DFT results

Crystal; Symmetry; System; Method; Remark; Result; measured
Na5GaF8; Cmmm, no. 65; -; DFT-r2SCAN; -; "density 2.88 g/cm³; energy above competing phases 38 meV/atom; cohesive energy 4.06 eV/atom"; -
SnNbS2; P63/mmc, no. 194; -; r2SCAN, harmonic; -; "lowest optical phonon at Γ (negative if imaginary) by r2SCAN 24 cm⁻¹; highest phonon at Γ without the LO shift by r2SCAN 418 cm⁻¹; lowest phonon among the waves that double the cell (negative if imaginary) by r2SCAN 14 cm⁻¹; most imaginary phonon (negative, or 0 if there is none) by r2SCAN 0 cm⁻¹; top of the phonon spectrum by r2SCAN 420 cm⁻¹; mean phonon frequency by r2SCAN 217 cm⁻¹"; -
CuScSe2(001) surface; Pnma, no. 62; -; r2SCAN+rVV10; -; surface energy 0.62 J/m2; -
Zn2Fe3CrO8; R-3m, no. 166; -; r2SCAN+U; -; "largest atomic moment 4.01 μB; magnetisation 0.94 T; lead of parallel spins over the best other order -28 meV per magnetic atom"; -
perovskite MnVO3; Pnma, no. 62; -; r2SCAN+U; -; "density 5.11 g/cm³; energy above competing phases 57 meV/atom"; -
Ni3Ir2(01-15) surface; R-3m, no. 166; -; DFT-r2SCAN; -; work function 5.17 eV; -
orthoferrite YFeO3; -; -; DFT-r2SCAN; -; magnetic moment 0.00 μB/atom; -
BaMg4Si3(102) surface; P4/mmm, no. 123; -; DFT-r2SCAN; -; work function 3.47 eV; -
Cs2KSbF6; Fm-3m, no. 225; -; DFT-r2SCAN; -; calculated band gap 4.53 eV; -
Fe6Ga2B; Fm-3m; (110) surface; DFT-r2SCAN; -; work function 4.39 eV; -
Li4Ti9O20; I41/a, no. 88; -; r2SCAN+DMFT at 600 K, paramagnetic; -; "largest instantaneous local moment along one axis by DMFT 1.17 μB; paramagnet's largest lasting local moment along one axis by DMFT 0.02 μB"; -
PdPt2Zn8; Immm, no. 71; -; DFT-r2SCAN; -; "lowest optical vibration at Γ 31 cm⁻¹; highest vibration at Γ, without the longitudinal shift 209 cm⁻¹"; -
PdSe; P63/mmc, no. 194; -; DFT-r2SCAN; -; volume 18.4 Å³/atom; PdSe (P42/mbc): volume = 19.50 Å³/atom (153 K, diffraction)
AlPSe4; I222, no. 23; -; DFT-HSE06; -; magnetic moment 0.00 μB/atom; -
Cu2GeSe2S(001) surface; Cmc21, no. 36; -; DFT-r2SCAN; may be polar; surface energy 0.34 J/m2; -
Li2Ti3O7; P21/m, no. 11; -; DFT-r2SCAN; -; magnetic moment 0.00 μB/atom; -